Computed values

NiAgCu2 [P4mm] was studied in EAM (force field), where its atomic volume equals 13.3 Å³/atom.
Within HSEsol, F1 Na3 O4 [I4/mmm] is found to have an atomic volume of 11.6 Å³/atom.
Rh2In3 intermetallic [P-3m1] (-2.4% uniaxial strain along [0001], other dimensions held) was studied in HSE06, where its calculated energy gap equals 0.00 eV.
Within HSEsol, the potassium beryllium arsenide KBeAs [P-6m2] (on the lattice of KBeP) (remark: without LO-TO splitting) is found to have a highest phonon wavenumber at q = 0 (without LO–TO splitting) of 653 cm-1.
the cadmium lead zinc selenide Cd2PbZnSe4 [I-42m] was studied in PBEsol, where its conduction-band effective mass equals 0.32 m_0.
zeta′-Au5Sn (at 10 GPa) was studied in PBEsol, where its atomic volume equals 16.9 Å³/atom. In the lab, Au5Sn (R32) at ambient pressure shows a volume of 17.88 Å³/atom (diffraction).
Within GFN1-xTB (tight binding), the titanium selenide TiSe2 [I4_1/amd] (remark: doubtful: it relaxed to a cell whose proportions differ from the given one's by over 8%) is found to have an atomic volume of 22.9 Å³/atom. When TiSe2 (P-3m1) is measured, the volume is 21.80 Å³/atom (diffraction).
Within WC, VPd2Zn intermetallic [P4/mmm] is found to have an E_form of -0.39 eV atom⁻¹.
Within PET-OMat-S (machine-learned potential), the lanthanum palladium nickel antimonide La2PdNiSb2 [P-6m2] (remark: without LO-TO splitting) is found to have a highest phonon wavenumber at q = 0 (without LO–TO splitting) of 199 cm-1.
ScAg2Ga intermetallic [P4/mmm] was studied in PET-OMAD-S (machine-learned potential), where its minimum optical phonon frequency ω_min at the Γ point (imaginary modes negative) equals 88.34 cm-1.
the cadmium thorium bromide CdThBr6 [C2/m] was studied in PET-MAD-S 1.6+D3(BJ) (machine-learned potential), where its Hill shear modulus equals 10.89 GPa, its polycrystalline Young's modulus (Hill) equals 27.06 GPa and its isotropic Poisson ratio (VRH) equals 0.243.
the indium tin antimonide InSnSb [P3m1] (on the lattice of AuSnSb) was studied in LDA (remark: doubtful), where its mean Fermi speed equals 9.616 10⁵ m/s.
WGe [P4/nmm] was studied in HSE06, where its atomic volume equals 15.1 Å³/atom.
NiCu intermetallic [Pm-3m] was studied in PBEsol, where its atomic volume equals 10.8 Å³/atom.
Within r²SCAN, BaCaBeSb2 [Cmc21] (at 2 GPa) is found to have a minimum optical phonon frequency ω_min at the Γ point (imaginary modes negative) of 56.01 cm-1.
the cerium palladium antimonide CePdSb [P6_3/mmc] was studied in LDA, where its magnetic moment equals 0.33 Bohr magnetons per atom. In the lab, CePdSb (hexagonal) shows a saturation moment per atom of 0.4 μB (4.2 K, magnetization isotherm).